Cr3 Rh4 (#139), (001) in-plane biaxial strain of +3% by r2SCAN => volume 13.2 Å³ per atom
N1 Ti3 (#182) by MACE-MPA-0 (machine-learned potential) => shear modulus (Hill average) 66.61 GPa, Young's modulus (Hill average) 172.0 GPa, elastic constant C11 219.4 GPa, elastic constant C12 101.9 GPa, elastic constant C13 80.15 GPa, elastic constant C33 273.6 GPa
CsGeBi (P63mc) by PBEsol => energy of formation -0.18 eV per atom
Cu8Ga (I4/mmm) by PBEsol => energy of formation -0.05 eV per atom
O5 Os2 P1 (#141) by TASK => density of states within about 0.4 eV of the Fermi level 0.088 states/eV per atom
tetragonal CaTiO₃ perovskite, -1.5% uniaxial deformation along [001] by HSE06 => lattice constant a 5.387 Å, lattice constant c 7.638 Å, density 4.074 g/cm³, mean distance to the nearest neighbour 2.028 Å, shortest distance from O to its first shell of neighbours 1.909 Å, longest distance from O to its first shell of neighbours 1.949 Å [experimental value: unstrained CaTiO3 (I4/mcm): a = 5.498, c = 7.783 Å (298 K, diffraction); unstrained CaTiO3 (orthorhombic phase II, Pnma): density = 4.1 g/cm³ (298 K)]
F6 Na1 Rh1 (#148), (0001) in-plane biaxial strain of +0.5% by r2SCAN (remark: doubtful: the cell may not be fully relaxed) => lattice constant a 5.112 Å, density 3.616 g/cm³ [experimental value: unstrained F6 Na1 Rh1 (R-3): a = 5.24, c = 14.62 Å (powder XRD)]
Al1 In1 Te2 (#62) by PBEsol => elastic Debye temperature 154.6 K